Simulation summary

MgGeO₃ [I4/mcm, #140] was studied in MACE-MPA-0 (machine-learned potential), where its volume equals 10 Å³ per atom. In experiments on MgGeO3 (C2/c), the volume is 10.88 Å³/atom (293 K, diffraction).
Within SevenNet-0 (machine-learned potential), NbOS [Cmmm] is found to have a volume of 16 Å³ per atom.
Within DFT-PBEsol, pyrite-type PtP2 [Pa-3] is found to have a volume of 15 Å³ per atom. Experimentally, it has a volume of 15.40 Å³/atom (diffraction).
Cu [Fm-3m] was studied in SevenNet-0 (machine-learned potential), where its volume equals 12 Å³ per atom. Experimentally, it has a volume of 11.58 Å³/atom (diffraction).
In2GaP3 [Imm2] was studied in DFT-PBEsol, where its volume equals 24 Å³ per atom.
Ti₄Ni₃P₈ [P4̄m2, #115] (biaxial ε_∥ = -0.8%, (001) plane) was studied in PET-OMat-S (machine-learned potential), where its volume equals 13 Å³ per atom.
Within rev-vdW-DF2, MoRu [P6̄m2, #187] (external pressure of 5 GPa) is found to have a volume of 14 Å³ per atom.
ReMoO₅ [Cc, #9] (biaxial ε_∥ = +2%, (100) plane) was studied in DFT-PBE, where its volume equals 12 Å³ per atom.
NaO3Cl [P21/m] was studied in DFT-PBEsol, where its volume equals 14 Å³ per atom. Experiment gives NaO3Cl (P21/c) a volume of 14.67 Å³/atom (diffraction).
alpha-LiAlO₂ was studied in DFT-PBE, where its volume equals 8 Å³ per atom. When LiAlO2 (P41212) is measured, the volume is 10.43 Å³/atom (345 K, diffraction).
Within PBE+D3(BJ), InGa2Al2Sb5 [Imm2] (at 4 GPa) is found to have a volume of 28 Å³ per atom.
Within DFT-PBE, ordered Sc₀.₇₅In₀.₂₅N [P2₁/m, #11] (uniaxial strain ε = +1.5% along [100]) is found to have a volume of 12 Å³ per atom.
Within PET-OMat-S (machine-learned potential), KMgAs [P4/nmm] is found to have a volume of 28 Å³ per atom.
Pb₂AlNbO₆ [P4/mmm, #123] was studied in DFT (LDA), where its volume equals 12 Å³ per atom.
Within DFT-PBE, La₂Ru₆SiGe₃ [P6̄m2, #187] (biaxial ε_∥ = -2.4%, (0001) plane) is found to have a volume of 17 Å³ per atom.
Mg2LaTaO6 [R-3] was studied in DFT-PBE, where its volume equals 13 Å³ per atom.
Ta2TiVO8 [Imm2] was studied in DFT-PBE, where its volume equals 11 Å³ per atom.
CrFeHgZn [P4mm, #99] (external pressure of 2 GPa) was studied in SevenNet-0 (machine-learned potential) (remark: not the ground state), where its volume equals 14 Å³ per atom.
CsCl-type FeAl was studied in PBE+D2, where its volume equals 12 Å³ per atom. When it is measured, the volume is 12.32 Å³/atom (diffraction).
Within DFT-PBE, TiMo2N3 [P-6m2] is found to have a volume of 10 Å³ per atom.
Within GFN1-xTB (tight binding), Ge-IV is found to have a volume of 23 Å³ per atom. Experimentally, Ge (Fd-3m) has a volume of 22.64 Å³/atom (298 K, diffraction).
Within DFT-PBEsol, Ag3NbSe4 [Ima2] is found to have a volume of 25 Å³ per atom.
Within DFT-PBE, Sc₂InGaO₆ [R3, #146] (ordered R3 structure with 62% unlike-atom pairs) is found to have a volume of 12 Å³ per atom.
hexagonal Ni₂Si was studied in MACE-MPA-0 (machine-learned potential), where its volume equals 11 Å³ per atom. Experiment gives it a volume of 10.51 Å³/atom (diffraction).
Within r2SCAN+D3(BJ), Sn₃Se₂S₄ [P1̄, #2] is found to have a volume of 24 Å³ per atom.
Within DFT-PBE, ordered Sn₀.₁Ge₀.₇Si₀.₂ [R3m, #160] (biaxial ε_∥ = +1%, (0001) plane) is found to have a volume of 25 Å³ per atom.
CuCo₂ [P6̄m2, #187] was studied in MACE-MPA-0 (machine-learned potential), where its volume equals 11 Å³ per atom.
ordered In₀.₂₅Ga₀.₇₅Sb [Pm, #6] (uniaxial strain ε = -1.5% along [001]) was studied in DFT-PBE, where its volume equals 31 Å³ per atom.
NaSr2CBr [P4mm] (+0.75% uniaxial strain along [100]) was studied in PET-MAD-S 1.6 (machine-learned potential), where its volume equals 30 Å³ per atom.
Within MACE-MPA-0 (machine-learned potential), MgZrS₃ [P1, #1] is found to have a volume of 22 Å³ per atom.
Sr₂Bi₂O₄BrCl [Amm2, #38] (biaxial ε_∥ = -1.5%, (001) plane) was studied in PET-MAD-S 1.6 (machine-learned potential), where its volume equals 20 Å³ per atom.
Within LAK, zinc-blende Si₀.₅Ge₀.₅ is found to have a volume of 22 Å³ per atom.